Compound; Symmetry; System; Theory; Remark; Result; observed
monoclinic Ni2CoWMoSi4; C2; C2-ordered, unlike-pair fraction 100%; DFT (r2SCAN); -; volume 14 Å^3/atom; -
orthorhombic Co2W2NbTa3; Pmm2; keeping the Ta3NbW2Ru2 lattice; r2SCAN+rVV10; -; "electronic density of states near the Fermi level (within about 0.2 eV) 0.711 states/eV per atom; spin polarization ratio near the Fermi energy 45.08 %; largest local magnetic moment (spin contribution) 1.616 μ_B"; -
Cd2SnHg3Te6; Cm; -; WC; doubtful: it includes the strain energy of another functional's geometry; enthalpy of formation -0.2 eV/atom; -
rhombohedral SnU; R-3m; +2.4% axial strain along [0001] at fixed cross-section; DFT (r2SCAN); doubtful; average vF 3.237 10⁵ m/s; -
rhombohedral In3Ga4N7; R3m; -; PET-OMat-S (machine-learned potential); -; enthalpy of formation 0.1 eV/atom; -
Zn2Ga3AlO8; R-3m; -; DFT (r2SCAN); -; volume 10 Å^3/atom; -
TlSe-type GaInTe2; -; -; hybrid DFT (HSE06); -; calculated E_gap 0.2 eV; -
hexagonal Ga2Mo2C; P63/mmc; ε_[0001] = +0.8%, uniaxial; optPBE-vdW; -; volume 15 Å^3/atom; -
As2Sb2STe5; -; 2D form; SevenNet-0 (machine-learned potential); -; enthalpy of formation -0.1 eV/atom; -
hexagonal molybdenum(IV) telluride; P63mc; -; r2SCAN+rVV10; -; volume 25 Å^3/atom; MoTe2 (P63/mmc): volume = 24.96 Å³/atom (diffraction)
tetragonal AlAsS4; I-4; -; DFT-PBEsol; -; "Voigt–Reuss–Hill shear modulus 13.09 GPa; Young's modulus (Voigt–Reuss–Hill average) 32.27 GPa; elastic tensor component C11 37.28 GPa; elastic tensor component C12 0.50 GPa; elastic tensor component C13 20.80 GPa"; -
TaMoAsP; Imm2; -0.75% uniaxial strain along [100]; PBEsol+DMFT; -; "largest persistent d-electron local moment in the paramagnet 0.049 μ_B; largest instantaneous d-shell magnetic moment 1.736 μ_B; m*/m_band 1.050"; -
orthorhombic NiFe3; Immm; external pressure of 4 GPa; DFT-PBEsol; -; "electronic density of states near the Fermi level (within about 0.2 eV) 1.126 states/eV per atom; average vF 2.516 10⁵ m/s; spin polarization ratio near the Fermi energy -39.97 %; largest local magnetic moment (spin contribution) 2.514 μ_B"; -
rhombohedral BiOsCa2O6; R-3; -; TASK; -; conduction-band effective mass 0.50 m₀; -
triclinic HgLi2GeS3Se; P1; P1-ordered, unlike-pair fraction 50%; DFT (r2SCAN); -; enthalpy of formation -0.8 eV/atom; -
CrCu5; C2/m; -; mTASK; -; magnetic moment per atom 0.0 μ_B/atom; -
SrZrTeO6; P312; -; SevenNet-l3i5 (machine-learned potential); -; volume 15 Å^3/atom; -
monoclinic Cu3PSSe3; Cm; -; PET-OMAD-S (machine-learned potential); -; "Voigt–Reuss–Hill shear modulus 29.14 GPa; Young's modulus (Voigt–Reuss–Hill average) 77.75 GPa; ν (Hill average) 0.334; polycrystalline longitudinal elastic wave velocity vl 4.684 km s⁻¹; transverse elastic wave velocity in the polycrystal 2.337 km s⁻¹; Debye temperature ΘD from the average sound velocity 292.1 K"; -
tetragonal IrLaAs; I41md; -; hybrid DFT (HSE06); doubtful: the average over energy may be far from the value at the Fermi level itself, and can even change the other way; electronic density of states near the Fermi level (within about 0.2 eV) 0.384 states/eV per atom; -
orthorhombic C26H18N4Ni; Cmc21; external pressure of 4 GPa; revPBE0; doubtful: the k-mesh, or the interpolation on it, may be too coarse; calculated minimum direct band gap 2.440 eV; -
rhombohedral Cr3Ta3Ge2; R32; -; PET-OMat-S (machine-learned potential); -; "Voigt–Reuss–Hill shear modulus 82.68 GPa; Young's modulus (Voigt–Reuss–Hill average) 214.8 GPa; elastic tensor component C11 287.6 GPa; elastic tensor component C12 127.5 GPa; elastic tensor component C13 122.0 GPa; elastic tensor component C33 282.8 GPa"; -
monoclinic In3Cd2ZnV; C2/m; -; vdW-DF; -; electronic density of states near the Fermi level (within about 0.2 eV) 0.396 states/eV per atom; -
tetragonal ZnPt5; P4/mmm; -; DFT-PBEsol; without LO-TO splitting; highest phonon wavenumber at q = 0 (without LO–TO splitting) 216 cm⁻¹; -
MnCu2Zn; P4/mmm; -1.5% biaxial strain in the (001) plane; DFT-PBEsol; -; magnetic moment per atom 0.0 μ_B/atom; -